formula	space group	case	method	remark	result	experiment
BiTeSe4	P-1, No. 2	-	DFT (LDA)	-	electronic density of states near the Fermi level (within about 0.4 eV) 0.546 states/eV per atom	-
beta-Ti3Au	-	substitutional lead impurity at the gold site (Pb(Au)), 1 in 8	r2SCAN+SOC	-	electronic density of states near the Fermi level (within about 0.4 eV) 0.949 states/eV per atom	-
La6AlTe2	P-62m	(10-10) surface, 14.9 Å film	DFT (r2SCAN)	-	vacuum work function 2.95 eV	-
Sr4HgPb2(10-11) surface	R-3m, No. 166	9.6 Å film	PET-MAD-S 1.6 (machine-learned potential)	-	surface energy γ 0.75 J m-2	-
In3GaSe3S	-	substitutional zinc impurity at the gallium site (Zn(Ga)) in a sheet, 1 in 4	HISS	doubtful	electron affinity χ 5.52 eV	-
Pb4SnS5(110) surface	C2/m, No. 12	7.8 Å film	mBEEF	-	theoretical band gap Eg 1.54 eV	bulk Pb0.8Sn0.2S (alloy, Pnma): band gap = 1.22 eV (295 K, diffuse reflectance)
lithium hexafluorophosphate(110) surface	Fm-3m, No. 225	12.9 Å film	EV93	-	electron affinity χ 2.06 eV	-
Co4Pd	R-3m	-	PBEsol+DMFT	-	largest long-lived d-shell local moment in the paramagnetic state 1.200 μB; maximum instantaneous local moment of a d shell 1.754 μB; quasi-particle mass in units of the bare band mass 2.879	-
CdHgS2(11-20) surface	P3m1, No. 156	6.2 Å film	hybrid DFT (HSE06)	-	theoretical band gap Eg 2.59 eV	-
CaAgGe2(110) surface	Pnma, No. 62	9.2 Å film	DFT (PBEsol)	-	surface energy γ 0.91 J m-2	-
L10 CoPt	P4/mmm	-	rMS-RPBEl	-	electronic density of states near the Fermi level (within about 0.4 eV) 0.888 states/eV per atom; near-EF spin polarization -52.82 %; largest atomic spin magnetic moment 2.043 μB	ordered moment = 1.7 μB (for Co, on a powder)
CaTiGeO5	C2/c	-	DFT (r2SCAN)	-	a-axis length 6.670 angstrom; unit cell dimension b 8.882 angstrom; length of lattice vector c 7.133 angstrom	-